First-principles data

Q: What does r2SCAN give for Fe17N3Nd2 in R-3m?
A: The plasma frequency ω_p is 1.90 eV, the Fermi velocity v_F (rms) is 2.20 ×10⁵ m/s, the ρ_0λ product is 33.8 ×10⁻¹⁶ Ω m², the minimum plasma energy ħω_p is 1.75 eV, the max. plasma freq. is 2.16 eV and the ρλ along the most favorable axis is 27.9 ×10⁻¹⁶ Ω m².

Q: What does r2SCAN give for Ca4RhPd2 in R-3m?
A: The plasma frequency ω_p is 2.70 eV, the Fermi velocity v_F (rms) is 4.50 ×10⁵ m/s, the ρ_0λ product is 31.3 ×10⁻¹⁶ Ω m², the minimum plasma energy ħω_p is 2.57 eV, the max. plasma freq. is 2.76 eV and the ρλ along the most favorable axis is 29.4 ×10⁻¹⁶ Ω m².

Task: estimate the r2SCAN result for Al5Fe6Mo in Immm.
Answer: plasma frequency ω_p 2.08 eV, Fermi velocity v_F (rms) 1.95 ×10⁵ m/s, ρ_0λ product 24.0 ×10⁻¹⁶ Ω m², minimum plasma energy ħω_p 1.87 eV, max. plasma freq. 2.43 eV and ρλ along the most favorable axis 17.3 ×10⁻¹⁶ Ω m²

Task: estimate the r²SCAN+U result for Ag3Cl8Co2 in C2/m.
Answer: plasma frequency ω_p 0.96 eV, Fermi velocity v_F (rms) 1.23 ×10⁵ m/s, ρ_0λ product 73.3 ×10⁻¹⁶ Ω m², minimum plasma energy ħω_p 0.82 eV, max. plasma freq. 1.14 eV and ρλ along the most favorable axis 55.3 ×10⁻¹⁶ Ω m²

Q: What does r2SCAN give for HfZrAu in I4mm?
A: The plasma frequency ω_p is 3.61 eV, the Fermi velocity v_F (rms) is 5.15 ×10⁵ m/s, the ρ_0λ product is 21.2 ×10⁻¹⁶ Ω m², the minimum plasma energy ħω_p is 3.16 eV, the max. plasma freq. is 3.81 eV and the ρλ along the most favorable axis is 19.1 ×10⁻¹⁶ Ω m².

Q: What does r2SCAN give for Nd2AlGe6 in C2/m?
A: The plasma frequency ω_p is 3.05 eV, the Fermi velocity v_F (rms) is 5.68 ×10⁵ m/s, the ρ_0λ product is 33.4 ×10⁻¹⁶ Ω m², the minimum plasma energy ħω_p is 2.00 eV, the max. plasma freq. is 3.62 eV and the ρλ along the most favorable axis is 24.6 ×10⁻¹⁶ Ω m².

Q: What does r2SCAN give for Al (aluminum) in I4/mmm?
A: The plasma frequency ω_p is 13.18 eV, the Fermi velocity v_F (rms) is 16.5 ×10⁵ m/s, the ρ_0λ product is 4.77 ×10⁻¹⁶ Ω m², the minimum plasma energy ħω_p is 12.08 eV, the max. plasma freq. is 13.69 eV and the ρλ along the most favorable axis is 4.44 ×10⁻¹⁶ Ω m².
In experiments on Al (Fm-3m), the plasma energy is 12.5 eV (298 K, intraband Drude strength, optical) and the product of resistivity and mean free path is 7.6 10⁻¹⁶ Ω m² (single crystal, by Fuchs' model, residual resistivity against thickness).

Q: What does r2SCAN give for Co2Ga3Hf in P6/mmm?
A: The plasma frequency ω_p is 2.39 eV, the Fermi velocity v_F (rms) is 3.05 ×10⁵ m/s, the ρ_0λ product is 31.3 ×10⁻¹⁶ Ω m², the minimum plasma energy ħω_p is 1.67 eV, the max. plasma freq. is 3.39 eV and the ρλ along the most favorable axis is 18.3 ×10⁻¹⁶ Ω m².

Task: estimate the r2SCAN result for CoCuRhV in F-43m.
Answer: plasma frequency ω_p 3.18 eV, Fermi velocity v_F (rms) 3.38 ×10⁵ m/s and ρ_0λ product 17.5 ×10⁻¹⁶ Ω m²

Task: estimate the r2SCAN result for Ir3MgSb4Sr2 in P-4m2.
Answer: plasma frequency ω_p 4.10 eV, Fermi velocity v_F (rms) 5.62 ×10⁵ m/s, ρ_0λ product 17.3 ×10⁻¹⁶ Ω m², minimum plasma energy ħω_p 3.19 eV, max. plasma freq. 4.48 eV and ρλ along the most favorable axis 14.6 ×10⁻¹⁶ Ω m²

Q: What does r2SCAN give for Cu4Pd2Sr3 in C2/m?
A: The plasma frequency ω_p is 4.65 eV, the Fermi velocity v_F (rms) is 7.17 ×10⁵ m/s, the ρ_0λ product is 16.9 ×10⁻¹⁶ Ω m², the minimum plasma energy ħω_p is 3.67 eV, the max. plasma freq. is 5.11 eV and the ρλ along the most favorable axis is 13.7 ×10⁻¹⁶ Ω m².

Task: estimate the r2SCAN result for Sc2HfCu4Si4 in Immm.
Answer: plasma frequency ω_p 3.21 eV, Fermi velocity v_F (rms) 4.62 ×10⁵ m/s, ρ_0λ product 24.9 ×10⁻¹⁶ Ω m², minimum plasma energy ħω_p 2.82 eV, max. plasma freq. 3.54 eV and ρλ along the most favorable axis 21.3 ×10⁻¹⁶ Ω m²

Q: What does r2SCAN give for AuIrNi in P4/nmm?
A: The plasma frequency ω_p is 5.00 eV, the Fermi velocity v_F (rms) is 4.20 ×10⁵ m/s, the ρ_0λ product is 9.28 ×10⁻¹⁶ Ω m², the minimum plasma energy ħω_p is 3.84 eV, the max. plasma freq. is 5.48 eV and the ρλ along the most favorable axis is 7.39 ×10⁻¹⁶ Ω m².

Q: What does r2SCAN give for Ag2HfZn9 in R-3m?
A: The plasma frequency ω_p is 3.61 eV, the Fermi velocity v_F (rms) is 5.08 ×10⁵ m/s, the ρ_0λ product is 21.6 ×10⁻¹⁶ Ω m², the minimum plasma energy ħω_p is 3.36 eV, the max. plasma freq. is 3.73 eV and the ρλ along the most favorable axis is 19.9 ×10⁻¹⁶ Ω m².

Task: estimate the r²SCAN+U result for Ba2Cu2Eu3Mn2O12 in I4/mmm.
Answer: plasma frequency ω_p 1.41 eV, Fermi velocity v_F (rms) 1.42 ×10⁵ m/s, ρ_0λ product 77.0 ×10⁻¹⁶ Ω m², minimum plasma energy ħω_p 0.11 eV, max. plasma freq. 1.72 eV and ρλ along the most favorable axis 51.7 ×10⁻¹⁶ Ω m²

Q: What does r²SCAN+rVV10 give for PSb3Se2Y6 in C2/m?
A: The plasma frequency ω_p is 3.72 eV, the Fermi velocity v_F (rms) is 6.89 ×10⁵ m/s, the ρ_0λ product is 25.2 ×10⁻¹⁶ Ω m², the minimum plasma energy ħω_p is 3.59 eV, the max. plasma freq. is 3.84 eV and the ρλ along the most favorable axis is 23.6 ×10⁻¹⁶ Ω m².

Q: What does r2SCAN give for Cr8Mo in I4/mmm?
A: The plasma frequency ω_p is 2.76 eV, the Fermi velocity v_F (rms) is 4.83 ×10⁵ m/s, the ρ_0λ product is 32.4 ×10⁻¹⁶ Ω m², the minimum plasma energy ħω_p is 2.57 eV, the max. plasma freq. is 3.11 eV and the ρλ along the most favorable axis is 25.2 ×10⁻¹⁶ Ω m².

Q: What does r2SCAN give for SrAg12 in I4/mmm?
A: The plasma frequency ω_p is 5.98 eV, the Fermi velocity v_F (rms) is 9.65 ×10⁵ m/s, the ρ_0λ product is 13.9 ×10⁻¹⁶ Ω m², the minimum plasma energy ħω_p is 5.79 eV, the max. plasma freq. is 6.08 eV and the ρλ along the most favorable axis is 13.7 ×10⁻¹⁶ Ω m².

Q: What does r²SCAN+rVV10 give for La2Se4Y in Cmcm?
A: The plasma frequency ω_p is 2.08 eV, the Fermi velocity v_F (rms) is 3.32 ×10⁵ m/s, the ρ_0λ product is 43.9 ×10⁻¹⁶ Ω m², the minimum plasma energy ħω_p is 1.03 eV, the max. plasma freq. is 3.01 eV and the ρλ along the most favorable axis is 24.4 ×10⁻¹⁶ Ω m².

Task: estimate the r2SCAN result for B4HfIr3 in P6_3/m.
Answer: plasma frequency ω_p 3.07 eV, Fermi velocity v_F (rms) 3.68 ×10⁵ m/s, ρ_0λ product 20.0 ×10⁻¹⁶ Ω m², minimum plasma energy ħω_p 2.43 eV, max. plasma freq. 4.05 eV and ρλ along the most favorable axis 12.0 ×10⁻¹⁶ Ω m²

Q: What does r2SCAN give for AuInYZn in F-43m?
A: The plasma frequency ω_p is 6.26 eV, the Fermi velocity v_F (rms) is 10.6 ×10⁵ m/s and the ρ_0λ product is 13.3 ×10⁻¹⁶ Ω m².

Task: estimate the r2SCAN result for La2NiPaS5 in Cmc2_1.
Answer: plasma frequency ω_p 0.53 eV, Fermi velocity v_F (rms) 1.58 ×10⁵ m/s, ρ_0λ product 338 ×10⁻¹⁶ Ω m², minimum plasma energy ħω_p 0.34 eV, max. plasma freq. 0.75 eV and ρλ along the most favorable axis 198 ×10⁻¹⁶ Ω m²

Task: estimate the r²SCAN+rVV10 result for LaSnSb in Cmcm.
Answer: plasma frequency ω_p 3.94 eV, Fermi velocity v_F (rms) 6.11 ×10⁵ m/s, ρ_0λ product 22.2 ×10⁻¹⁶ Ω m², minimum plasma energy ħω_p 2.92 eV, max. plasma freq. 4.40 eV and ρλ along the most favorable axis 18.0 ×10⁻¹⁶ Ω m²

Task: estimate the r2SCAN result for Co2ScSi4 in Pnma.
Answer: plasma frequency ω_p 3.24 eV, Fermi velocity v_F (rms) 4.70 ×10⁵ m/s, ρ_0λ product 23.0 ×10⁻¹⁶ Ω m², minimum plasma energy ħω_p 1.73 eV, max. plasma freq. 4.86 eV and ρλ along the most favorable axis 10.7 ×10⁻¹⁶ Ω m²